Calculated properties

Calculations on Ca1 Ga1 La1 O4 [Pnma] with r²SCAN yield a static dielectric constant ε0 of 12. In the lab, Ca1 Ga1 La1 O4 (alloy, I4/mmm) shows a static permittivity of 19.5 (microwave dielectric measurement).

Calculations on Lu4 O12 Zr3 [P-1] (300 K) with r²SCAN yield a lattice component of thermal conductivity (κl) of 4.9 W/m-K, a lattice thermal conductivity κ_pure of isotopically pure material of 5.0 W/m-K, a phonon thermal conductivity for a grain size of 100 nm of 3.2 W/m-K, a thermal diffusivity of the lattice of 1.9 mm²/s, a volumetric heat capacity at constant volume of 2.55 MJ/(m³ K) and a specific-heat-weighted anharmonic phonon linewidth in percent of frequency of 2.4.

Calculations on Al1 Au1 Hf1 [F-43m] with r²SCAN yield a cV(298 K) of 0.174 J/(g K).

Calculations on n-type conduction in P2 Zn1 [Pna2_1] with HSE06 with spin–orbit coupling yield a S at carrier concentration 1e+18 cm⁻³ and T = 600 K of -613 uV/K, a S at carrier concentration 1e+19 cm⁻³ and T = 600 K of -416 uV/K, a S at carrier concentration 1e+20 cm⁻³ and T = 600 K of -226 uV/K and a S at carrier concentration 1e+21 cm⁻³ and T = 600 K of -78 uV/K.

With r²SCAN, we obtain for beta2-Na2ThF6 a static dielectric constant ε0 of 14.

Calculations on Be1 Se2 Zn1 [Pna2_1] (300 K) with r²SCAN yield a cutoff frequency for 50% of the phonon heat transport of 48 1/cm and a cutoff frequency for 90% of the phonon heat transport of 138 1/cm.

With r2SCAN+U and HSE06, we obtain for Ag1 Cr2 Cu1 O4 [P-6m2] a wavenumber of the highest-lying longitudinal polar phonon of 758 1/cm.

Calculations on Al1 Hf3 N1 [Cmcm] with r²SCAN yield a temperature coefficient of resistance (TCR) at 300 K of 0.38 % per K, a volume resistivity at 77 K of 4.5 μΩ cm, a 8 nm wire resistivity at 300 K along the best of three axes of 20 μΩ cm, a current-weighted average electron MFP ⟨ℓ⟩ at 300 K of 5.4 nm, a τ_Drude (300 K) of 10 fs and an electronic contribution to the thermal conductivity at 300 K (Wiedemann–Franz law) of 24 W/m-K.

Calculations on Hf5 K4 O12 [P-3m1] with r²SCAN yield an energy above hull (E_hull) of 0.0 meV atom⁻¹, a cohesive energy per atom of 6.54 eV per atom, a mass density of 6.85 g cm⁻³ and a SOC-corrected formation energy of -3.234 eV per atom.

With r2SCAN with spin–orbit coupling, we obtain for n-type conduction in In2 Se3 [Cc] a S at carrier concentration 1e+18 cm⁻³ and T = 600 K of -344 uV/K, a S at carrier concentration 1e+19 cm⁻³ and T = 600 K of -164 uV/K and a S at carrier concentration 1e+20 cm⁻³ and T = 600 K of -54 uV/K.

With r2SCAN and HSE06, we obtain for Sr2YCu2GaO7 [Ima2] (remark: signs depend on the cell's orientation) a piezoelectric tensor component e15 of 0.18 C/m², a piezoelectric tensor component e24 of 0.03 C/m², a piezoelectric tensor component e31 of 0.23 C/m², a piezoelectric tensor component e32 of -0.10 C/m² and a piezoelectric tensor component e33 of -0.66 C/m².

Calculations on n-type conduction in F1 In1 O3 Te1 [P2_1/c] with HSE06 with spin–orbit coupling yield a S at carrier concentration 1e+18 cm⁻³ and T = 600 K of -676 uV/K, a S at carrier concentration 1e+19 cm⁻³ and T = 600 K of -478 uV/K, a S at carrier concentration 1e+20 cm⁻³ and T = 600 K of -282 uV/K and a S at carrier concentration 1e+21 cm⁻³ and T = 600 K of -102 uV/K.